Simulation summary

Q: What does DFT (PBE) give for monoclinic yttrium scandium aluminum nitride YSc₂AlN₄ (C2/m) (biaxially strained by +1% in the (100) plane)?
A: The cell volume per atom is 12 Å3/atom.

Q: What does SevenNet-l3i5 (machine-learned potential) give for corundum vanadium sesquioxide (remark: doubtful: it relaxed to a cell whose proportions differ from the given one's by over 8%)?
A: The cell volume per atom is 11 Å3/atom.
Measurements on it find a volume of 9.86 Å³/atom (diffraction).

Q: What does DFT (PBE) give for triclinic TiGeSi₂N₄O₂ (P1) (under uniaxial strain of +2% in the [010] direction)?
A: The cell volume per atom is 14 Å3/atom.

Task: estimate the MACE-MPA-0+D3(BJ) (machine-learned potential) result for orthorhombic tantalum pentoxide (Ta₂O₅) (Cmmm) (biaxially strained by -1.6% in the (001) plane).
Answer: cell volume per atom 14 Å3/atom
In experiments on unstrained Ta2O5 (Pmmm), the volume is 12.73 Å³/atom (diffraction).

Q: What does DFT (PBEsol) give for GaSb (Pm-3m)?
A: The cell volume per atom is 22 Å3/atom.

Task: estimate the PET-OMAD-S+D3(BJ) (machine-learned potential) result for trigonal GeSnS₃Se (P3m1).
Answer: cell volume per atom 20 Å3/atom

Task: estimate the DFT (PBEsol) result for orthorhombic ruthenium diboride (under uniaxial strain of -1% in the [001] direction).
Answer: cell volume per atom 9 Å3/atom
Measurements on unstrained RuB2 (Pmmn) find a volume of 8.97 Å³/atom (diffraction).

Q: What does PBE+D3(BJ) give for orthorhombic intermetallic Ag₃CuAu₈ (C222)?
A: The cell volume per atom is 18 Å3/atom.